{"formula": "MgO4SrZn2", "sg": "I-42m, #121", "xc": "PBEsol", "ε_s": 10.5}
{"formula": "bismuth thiobromide", "sg": "P21/m, #11", "case": "-0.8% biaxial strain in the (100) plane", "xc": "HSE06+D3", "lattice parameter a [Å]": 6.259, "b lattice parameter [Å]": 4.060, "c-axis lattice parameter [Å]": 7.317, "density ρ [g cm⁻³]": 5.734, "avg. NN distance r_NN [Å]": 2.753, "minimum distance from S to its nearest neighbors [Å]": 2.621, "experiment": "unstrained BiSBr (Pnma): density = 6.83 g/cm³ (298 K, X-ray)"}
{"formula": "Al3As3GaSb", "sg": "P3m1, #156", "xc": "PET-OMAD-S (machine-learned potential)", "lowest optical phonon frequency at Γ (imaginary shown as negative) [1/cm]": 46.14}
{"formula": "Ca3In2Mg3", "sg": "P-62m, #189", "xc": "PET-OMAD-S (machine-learned potential)", "remark": "without LO-TO splitting", "highest Γ-point phonon frequency [1/cm]": 199}
{"formula": "GaNTi2", "sg": "R3m, #160", "case": "on the lattice of Ti2AlN", "xc": "PBEsol", "mean density of states in a window of roughly ±0.2 eV centred on E_F [states/eV per atom]": 0.463, "mean Fermi speed [10⁵ m/s]": 3.302, "isotropically averaged Drude plasma energy [eV]": 3.494, "intraband plasma frequency ω_p (E ∥ ab) [eV]": 3.842, "intraband plasma frequency ω_p (E ∥ c) [eV]": 2.667, "ρ_0λ averaged over transport directions [10⁻¹⁶ Ω m²]": 16.05}
{"formula": "Ge7Si", "sg": "P-4m2, #115", "case": "-3% uniaxial strain along [110]", "xc": "HSE06", "⟨ε_⊥⟩ [%]": 0.834}
{"formula": "CdGa2Se2Te2", "sg": "C2, #5", "xc": "HSE06", "density ρ [g cm⁻³]": 5.328, "avg. NN distance r_NN [Å]": 2.528, "lattice parameter a [Å]": 8.393, "b lattice parameter [Å]": 11.30, "c-axis lattice parameter [Å]": 5.987, "cell angle beta (conventional cell) [°]": 133.1}
{"formula": "Cd3Se2Te3Zn2", "sg": "R3m, #160", "xc": "LMBJ", "electron effective mass [m₀]": 0.17}
{"formula": "Cd2MgS2Te", "sg": "I-4m2, #119", "xc": "r2SCAN", "remark": "without LO-TO splitting", "highest Γ-point phonon frequency [1/cm]": 329}
{"formula": "Cd2HgMgS2Se2", "sg": "Pm, #6", "xc": "PET-OMAD-S (machine-learned potential)", "modulus of rigidity (Hill average) [GPa]": 14.67, "E_VRH [GPa]": 40.32, "largest normal-mode wavenumber at the simulation cell's Brillouin-zone center [1/cm]": 335.1, "E_mix (ref. Cd3HgS2Se2 and Mg3HgS2Se2, both Pmm2) [meV/atom]": 0.493, "Poisson's ratio (Hill)": 0.374, "longitudinal sound speed in the polycrystalline material [km/s]": 3.686}
{"formula": "CaRu2GeAs", "sg": "I4mm", "case": "-0.5% biaxial strain in the (100) plane", "xc": "HSE06", "mean density of states in a window of roughly ±0.2 eV centred on E_F [states/eV per atom]": 0.373, "energy difference ΔE with respect to the unstrained lattice [meV/atom]": 0.686, "average in-plane stress (tensile positive) [GPa]": -1.201}
{"formula": "AlNaS4Sn", "sg": "I-4, #82", "xc": "PBEsol", "computed minimum direct energy gap [eV]": 2.743}
{"formula": "CV2", "sg": "P-3m1, #164", "case": "-1.2% uniaxial strain along [11-20]", "xc": "HISS", "average volume per atom [Å³/atom]": 10.3, "experiment": "unstrained CV2 (Pbcn): volume = 10.99 Å³/atom (diffraction)"}
{"formula": "CsLi2RbS2", "sg": "P4mm, #99", "xc": "SG4", "electron effective mass [m₀]": 0.32}
{"formula": "C2GeSiTa4", "sg": "P-6m2, #187", "xc": "PBEsol", "mean density of states in a window of roughly ±0.2 eV centred on E_F [states/eV per atom]": 0.320, "modulus of rigidity (Hill average) [GPa]": 116.3, "E_VRH [GPa]": 298.8, "elastic stiffness constant C11 [GPa]": 329.9, "elastic stiffness constant C12 [GPa]": 153.0, "elastic stiffness constant C13 [GPa]": 196.3}
{"formula": "LaHBrI", "sg": "R3m", "xc": "HSE06+D3", "computed minimum direct energy gap [eV]": 4.497}
{"formula": "F8MgNb2O2", "sg": "C2/m, #12", "xc": "SevenNet-l3i5+D3(BJ) (machine-learned potential)", "modulus of rigidity (Hill average) [GPa]": 10.73, "E_VRH [GPa]": 27.76, "largest normal-mode wavenumber at the simulation cell's Brillouin-zone center [1/cm]": 1053, "Poisson's ratio (Hill)": 0.294}
{"formula": "Ba2H7Tc", "sg": "Cm, #8", "case": "+4.5% shear strain between [001] and [010]", "xc": "PET-OMat-S+D3(BJ) (machine-learned potential)", "remark": "without LO-TO splitting", "highest Γ-point phonon frequency [1/cm]": 1954}
{"formula": "MnPt5", "sg": "Cmmm, #65", "case": "+1% biaxial strain in the (010) plane", "xc": "HSE06", "average volume per atom [Å³/atom]": 15.2}
{"formula": "nickel(II) metavanadate", "sg": "C2/m, #12", "xc": "HSE06", "computed E_gap [eV]": 2.98}
{"formula": "Ba2FHI2", "sg": "P-4m2, #115", "case": "on the lattice of Ba2HFBr2", "xc": "PBEsol", "lowest optical phonon frequency at Γ (imaginary shown as negative) [1/cm]": 74.15, "average ε_∞": 4.825, "orientationally averaged refractive index in the long-wavelength limit": 2.197, "double refraction (n_e − n_o)": 0.000}
{"formula": "wurtsalt N2ZnZr", "case": "+1.5% biaxial strain in the (0001) plane", "xc": "SCAN", "average volume per atom [Å³/atom]": 12.5}
{"formula": "GeBi2Se4", "sg": "R-3m", "case": "at 1 GPa", "xc": "rVV10", "lowest optical phonon frequency at Γ (imaginary shown as negative) [1/cm]": 29.07}
{"formula": "CaGa4Pt3", "sg": "P4/mmm, #123", "xc": "HSE06", "bulk modulus [GPa]": 105}